Simulation summary

Q: What does SevenNet-0 (machine-learned potential) give for HfRu2Si2 (I4/mmm, No. 139) (remark: without LO-TO splitting)?
A: The top zone-centre optical mode is 466 cm-1.

Task: estimate the PBEsol result for HfRuCu4 (F-43m, No. 216) (remark: without LO-TO splitting).
Answer: top zone-centre optical mode 372 cm-1

Task: estimate the PBEsol result for AlBP2 (P-4m2, No. 115) (P = 12 GPa) (remark: without LO-TO splitting).
Answer: top zone-centre optical mode 724 cm-1

Task: estimate the PBEsol result for SrAgZnGa (R3m, No. 160) (remark: without LO-TO splitting).
Answer: top zone-centre optical mode 191 cm-1

Q: What does PBEsol give for chalcopyrite CdSnAs2 (I-42d) (+0.8% biaxial strain in the (110) plane) (remark: without LO-TO splitting)?
A: The top zone-centre optical mode is 219 cm-1.

Task: estimate the PBEsol result for Zr2Si (I4/mcm, No. 140) (remark: without LO-TO splitting).
Answer: top zone-centre optical mode 340 cm-1

Task: estimate the PBEsol result for GeSi11 (P3m1, No. 156) (remark: without LO-TO splitting).
Answer: top zone-centre optical mode 499 cm-1

Task: estimate the HSE06 result for CdSnZn2Te4 (I-4, No. 82) (remark: without LO-TO splitting).
Answer: top zone-centre optical mode 168 cm-1

Q: What does MACE-MPA-0 (machine-learned potential) give for La3FeBi (R3m) (-1% biaxial strain in the (0001) plane) (remark: without LO-TO splitting)?
A: The top zone-centre optical mode is 118 cm-1.

Q: What does PET-OMat-S (machine-learned potential) give for TaAgGe2 (P4/nmm, No. 129) (remark: without LO-TO splitting)?
A: The top zone-centre optical mode is 217 cm-1.

Task: estimate the PET-OMAD-S+D3(BJ) (machine-learned potential) result for NaPt2Te3 (R-3m, No. 166) (remark: doubtful: it relaxed to a cell whose proportions differ from the given one's by over 8%; without LO-TO splitting).
Answer: top zone-centre optical mode 202 cm-1

Q: What does r2SCAN give for Y2Ni2Te (P-6m2) (+1% biaxial strain in the (0001) plane) (remark: without LO-TO splitting)?
A: The top zone-centre optical mode is 225 cm-1.

Q: What does PBEsol give for W2N (P6_3/mmc, No. 194) (+4.5% (10-10) biaxial strain, out-of-plane dimension fixed) (remark: without LO-TO splitting)?
A: The top zone-centre optical mode is 463 cm-1.

Task: estimate the PBEsol result for Hf3C2N (P-3m1, No. 164) (+1.8% shear, axes [0001] and [1-100]) (remark: without LO-TO splitting).
Answer: top zone-centre optical mode 661 cm-1

Task: estimate the PBEsol result for Al5C3N (P6_3mc, No. 186) (remark: without LO-TO splitting).
Answer: top zone-centre optical mode 864 cm-1
In experiments on it, the highest zone-centre phonon is 855 cm⁻¹ (powder, Raman backscattering).

Q: What does r2SCAN give for In2Al2N3P (Pmm2, No. 25) (remark: without LO-TO splitting)?
A: The top zone-centre optical mode is 631 cm-1.